Calculations on the (001) face of VO2(R) (7.1 Å thick film) with RPBE yield a work function of 4.70 eV. Experimentally, VO2 (P21/c) has a work function of 4.81 eV.
With PBEsol, we obtain for monoclinic Hg3Sn (space group C2/m) a density of states within about 0.4 eV of the Fermi level of 0.402 states/eV per atom.
With PBE, we obtain for the (10-10) face of trigonal TiMoN2 (space group P-3m1) (9.9 Å thick film) a density of states within about 0.2 eV of the Fermi level of 0.444 states/eV per atom.
With LDA, we obtain for LaNiAlSb (space group Pmn21) (remark: doubtful: it includes the strain energy of another functional's geometry) an energy of formation of -0.51 eV/atom.
With PBEsol, we obtain for the (0001) face of rhombohedral MgNi4S6 (space group R-3) (10.7 Å thick film) a density of states within about 0.2 eV of the Fermi level of 0.760 states/eV per atom.
Calculations on a neutral Fe vacancy in FePd (space group P63/mmc) (36-atom cell) with r²SCAN yield a density of states within about 0.4 eV of the Fermi level of 0.840 states/eV per atom, a spin polarisation near the Fermi level of -67.24 %, a net spin moment of the cell of 58.77 μB and a largest spin moment on one atom of 3.181 μB.
Calculations on the (11-20) face of lonsdaleite Si (H-passivated thin film, t = 3.8 Å) with PBE0@PBE yield an electron affinity of 1.90 eV.
Calculations on monoclinic SnGe2CSi8 (space group Cm) with PBE yield a volume of 20.0 Å³/atom.
Calculations on the (100) face of monoclinic Sn7S2Se5 (space group C2/m) (8.4 Å thick film) with vdW-DF yield a surface energy of 0.32 J/m2.
Calculations on a 2D form of trigonal WSeTe (space group P-3m1) (2-layer slab) with PBE+D3(BJ) yield an electron affinity of 3.29 eV.
With r²SCAN, we obtain for neutral interstitial lead in monoclinic Pb7S2Te5 (space group C2/m) (42-atom host supercell, chemical potentials taken from the elemental phases) (remark: doubtful: it includes the strain energy of another functional's geometry) a defect formation energy of 3.02 eV.
Calculations on the (010) face of orthorhombic CoNiGe2 (space group Pmn2_1) (5.3 Å thick film) with RPBE yield a work function of 4.51 eV.
With PBE, we obtain for the (110) face of tetragonal SnGeSeTe (space group P4mm) (8.9 Å thick film) an ionization energy of 4.43 eV.
With PBE, we obtain for the (100) face of tetragonal CaAg2P2 (space group I4/mmm) (8.4 Å thick film) a mean distance to the nearest neighbour of 2.554 Å, a distance between the film's outermost nuclei of 6.413 Å and a shortest distance between two atoms of 2.182 Å.
Calculations on the (11-20) face of rhombohedral InAlS3 (space group R3c) (6.4 Å thick film) with PBEsol yield an electron affinity of 4.98 eV.
With HSE06@PBE, we obtain for the (110) face of half-Heusler LiZnN (10.3 Å thick film) a calculated smallest direct gap of 1.687 eV. In the lab, bulk LiZnN (F-43m) shows a band gap of 1.98 eV (photoacoustic spectroscopy).
Calculations on Te substituting for Se in TiSnS3Se (space group P3m1) (1 in 4) with MACE-MPA-0 (machine-learned potential) (remark: doubtful: it includes the strain energy of another functional's geometry) yield a substitution energy of 0.37 eV.
With r²SCAN, we obtain for a neutral missing germanium atom (site 4 of 4) in trigonal Sn3Si5C4Ge4 (space group P3m1) (48-atom host supercell, chemical potentials taken from the elemental phases) (remark: doubtful: the cells may differ in a second way, such as a distortion that only some of them made, so their differences needn't come from the stated change) a defect formation energy of -1.84 eV.
Calculations on the (010) face of delta-CsPbI3 (space group Pnma) (7.1 Å thick film) with PBEsol yield a mean distance to the nearest neighbour of 3.208 Å, a distance between the film's outermost nuclei of 7.101 Å and a shortest distance between two atoms of 2.955 Å.
Calculations on the (0001) surface of InGaO3 (space group R-3) (9.4 Å film) with PBEsol yield a surface energy of 1.17 J/m2.
With PBEsol, we obtain for monoclinic Ga2S3 (space group Cc) a calculated band gap of 1.64 eV. When it is measured, the optical gap is 3.44 eV (α, monoclinic).
With r²SCAN, we obtain for tungsten substituting for zirconium in cubic Laves phase ZrV2 (sublattice concentration 1/8) (remark: doubtful) a density of states within about 0.4 eV of the Fermi level of 1.585 states/eV per atom.
With MS2, we obtain for sulfur substituting for phosphorus (next to 3 Mo, 1 Ta and 2 W) in orthorhombic TaWMo2P4 (space group Amm2) (12.5% S-doped) a density of states within about 0.4 eV of the Fermi level of 0.463 states/eV per atom.
With r²SCAN, we obtain for the (001) face of ScAlO3 perovskite (7.5 Å thick film) a calculated band gap of 4.16 eV.
Calculations on a neutral missing zirconium atom in trigonal HfZrTiN3 (space group P3m1) (24-atom host supercell, chemical potentials taken from the elemental phases) with SevenNet-l3i5 (machine-learned potential) yield a defect formation energy of 2.72 eV.
Calculations on a sheet of 2H-NbS2 (space group P63/mmc) (1 layer) with r2SCAN+D3(BJ) yield a mean distance to the nearest neighbour of 2.476 Å, a height between the outermost atoms of 3.106 Å and a lattice constant a of 3.340 Å.
With PBE+D3(BJ), we obtain for a neutral Si vacancy in β-Si3N4 (space group P63/m) (28-atom cell) (remark: doubtful: the moment doesn't fit the electron count, so bands are partly filled on this k-mesh) a calculated widest gap near the Fermi level of 3.495 eV and a calculated gap between filled and empty levels of 0.000 eV. Experimentally, undoped Si3N4 (amorphous) has a band gap of 5.0 eV (stoichiometric).
Calculations on a (110) film of BPC2 (about 11 Å thick ({112} on the underlying tetragonal axes), with Ga for the outermost B) with PBEsol yield an ionization energy of 4.89 eV.
With PET-OMat-S (machine-learned potential), we obtain for trigonal NiAgIn3 (space group P3m1) a volume of 20.6 Å³/atom.
With SCAN, we obtain for A15 Nb3Al (space group Pm-3n) a density of states within about 0.4 eV of the Fermi level of 1.178 states/eV per atom.
Calculations on a neutral missing zirconium atom in rhombohedral Hf2Zr2C3N (space group R-3m) (32-atom host supercell, chemical potentials taken from the elemental phases) with MS2 (remark: doubtful: it includes the strain energy of another functional's geometry) yield a defect formation energy of 9.01 eV.
Calculations on rhombohedral TiInO3 (space group R3c) with RPBE (remark: doubtful: it includes the strain energy of another functional's geometry) yield an energy of mixing from In2O3 and Ti2O3 in the R-3c structure of 84.66 meV/atom.